First-principles data

| compound | symmetry | lab value | functional | result |
|---|---|---|---|---|
| Zr$_{2}$Ti$_{5}$N$_{8}$ | C2/m, monoclinic | - | r2SCAN | cohesive energy 6.70 eV/atom; states at Fermi level 0.25 per eV per atom |
| Na2WO4 | Fddd | Na2WO4 (Fd-3m): volume 13.59 Å³/atom (298 K, diffraction) | r2SCAN | volume 15.1 Å³/atom |
| La$_{2}$CuNbO$_{6}$ | P2$_{1}$/c, monoclinic | - | r2SCAN | net moment 0.00 μB/atom |
| InP: the InP(110) surface with 1 Cl, 1 S and 2 H added, structure 1768a7 | - | - | PBEsol | energy from the start 0.35 eV |